Simulation summary

1. ScV2 (No. 139), (110) slab, 11.2 Å film: PBEsol workfunction 4.00 eV
2. MgRhSi2 (Cmcm), (010) surface, 4.5 Å film: r2SCAN+D3(BJ)-ATM workfunction 4.34 eV
3. Sb2Ti8Zn (No. 12), (001) slab, 19.1 Å film: r2SCAN workfunction 3.73 eV
4. Al2SrZn2, (100) slab, about 8 Å thick (on the ordered crystal's own axes): LDA workfunction 3.88 eV
5. Au2Zr (No. 139), (110) slab, 12.5 Å film: PBEsol workfunction 4.45 eV
6. Ta8V (I4/mmm), (100) surface, 9.7 Å film: optB88-vdW workfunction 4.05 eV
7. Al4NiSc2Si2, (001) slab, about 9 Å thick (on the ordered crystal's own axes): optB88-vdW workfunction 3.46 eV
8. CoNi3Cu2 (P3m1), (11-20) surface, 7.4 Å film: BEEF-vdW workfunction 4.56 eV
9. CaInMg (No. 62), (001) slab, 4.4 Å film: HSE06 workfunction 3.05 eV
10. Ba3CaSr3 (No. 176), (0001) slab, 10.3 Å film: vdW-DF-cx (remark: doubtful) workfunction 0.79 eV
11. AlCu2Sc4Zn (No. 166), (11-20) slab, 11.6 Å film: TASK workfunction 3.43 eV
12. Au3Hf2 (No. 139), (110) slab, 4.9 Å film: HISS workfunction 4.38 eV
13. YCuSb2 (P4/nmm), (100) surface, 10.6 Å film: rev-vdW-DF2 workfunction 4.46 eV
14. MoReS2Te2 (Imm2), (110) surface, 5.0 Å film: PBEsol workfunction 4.77 eV
15. CIn2Ni6 (No. 225), (111) slab, 17.3 Å film: HISS workfunction 4.91 eV
16. LuZn2 (No. 74), (110) slab, 5.5 Å film: PBEsol workfunction 3.59 eV
17. tantalum diselenide (TaSe2) (No. 166), ultrathin sheet, 3 layers: optB88-vdW workfunction 4.98 eV; vs measured: TaSe2 (P63/mmc): work function 5.5 eV (film, 4 layers, in-situ ultraviolet photoemission)
18. Ca6GaAl (I4/mmm), (100) surface, 5.2 Å film: HISS workfunction 2.87 eV
19. Nb3Ru5Ti2 (No. 12), (100) slab, 12.9 Å film: HSEsol workfunction 4.13 eV
20. CuPd2Ta (No. 123), (110) slab, 4.0 Å film: rMS-RPBEl workfunction 4.35 eV
21. S2Sb5Se5 (No. 12), (100) slab, 19.7 Å film: BEEF-vdW workfunction 4.62 eV
22. AlLaMgY (No. 216), (110) slab, 7.9 Å film: r2SCAN workfunction 3.54 eV
23. Ag4Au, (110) slab, about 9 Å thick ({210} on the underlying cubic axes), with In for the outermost Ag: BEEF-vdW workfunction 4.20 eV
24. Au3In2Pd (No. 12), (100) slab, 12.0 Å film: HSE12s workfunction 4.38 eV